Simulation summary

Zn<sub>3</sub>Sc<sub>2</sub>O<sub>6</sub> (space group R3m)
functional: SevenNet-l3i5 (machine-learned potential)
enthalpy of formation: -2.33 eV atom⁻¹

sodium ferrite (NaFeO<sub>2</sub>) (space group C2/m)
functional: r²SCAN
calculated electronic band gap: 0.88 eV

BaCa<sub>2</sub>Ti<sub>3</sub>O<sub>9</sub> (space group Cmmm), 3 GPa
functional: r²SCAN
longest O–X distance (X = first-shell neighbor): 1.961 angstrom
ΔV/V<sub>0</sub>: -1.526 %

Te<sub>2</sub>V<sub>2</sub>O<sub>9</sub> (space group Fdd2), +1.5% (001) biaxial strain
functional: r²SCAN
calculated E<sub>g</sub> (direct): 2.321 eV
observed: unstrained Te2V2O9 (Fdd2): band gap 2.0 eV (single crystal, absorption edge)

NbTaSi2 (space group Immm)
functional: PBEsol
mean atomic volume: 15.4 Å³ per atom

Sb8Se6Te5S, sheet
functional: GLLB-SC
directional harmonic mean hole mass ⟨1/m<sub>h</sub>*⟩⁻¹: 0.264 m_e

Mn4InAlC2 (space group P-6m2)
functional: PBE
DOS within ~0.2 eV of E<sub>F</sub>: 0.660 states/eV per atom
spin polarisation in the vicinity of the Fermi level: -19.78 %
largest local magnetic moment (spin contribution): 2.140 μ_B

BaCaSn<sub>2</sub>O<sub>6</sub> (space group Amm2), same cell size and shape as BaCaTi<sub>2</sub>O<sub>6</sub>
functional: TPSS
electron effective mass: 0.26 m_e

YSc<sub>2</sub>InN<sub>4</sub> (space group R3m)
functional: PBEsol
remark: doubtful: it includes the strain energy of another functional's geometry
enthalpy of formation: -1.43 eV atom⁻¹

rhombohedral germanium monotelluride, 3 GPa
functional: r²SCAN
mean atomic volume: 25.9 Å³ per atom
observed: GeTe (Fm-3m) at ambient pressure: volume 27.16 Å³/atom (diffraction)

MnFeNi<sub>6</sub> (space group P4/mmm), -0.5% (001) biaxial strain
functional: PBE
mean atomic volume: 11.4 Å³ per atom

Ga<sub>2</sub>AlN<sub>2</sub>P (space group P3m1), -1.5% (0001) biaxial strain
functional: PBE
ε<sub>⊥</sub> (normal to the (0001) plane): 0.868 %

ordered Sc<sub>0.5</sub>In<sub>0.5</sub>N (space group C2/m)
functional: LDA
electron effective mass: 0.44 m_e

SnZnSSe (space group P4/mmm)
functional: LDA
enthalpy of formation: -0.42 eV atom⁻¹

W<sub>2</sub>MoO<sub>9</sub> (space group Cmmm)
functional: PET-OMat-S (machine-learned potential)
polycrystalline shear modulus in the Voigt-Reuss-Hill approximation: 107.3 GPa
aggregate Young's modulus Y (VRH): 264.3 GPa

molybdenum monoboride (MoB) (space group I4<sub>1</sub>/amd), +2% (100) biaxial strain
functional: PBEsol
mean atomic volume: 10.5 Å³ per atom
observed: unstrained MoB (I41/amd): volume 10.23 Å³/atom (diffraction)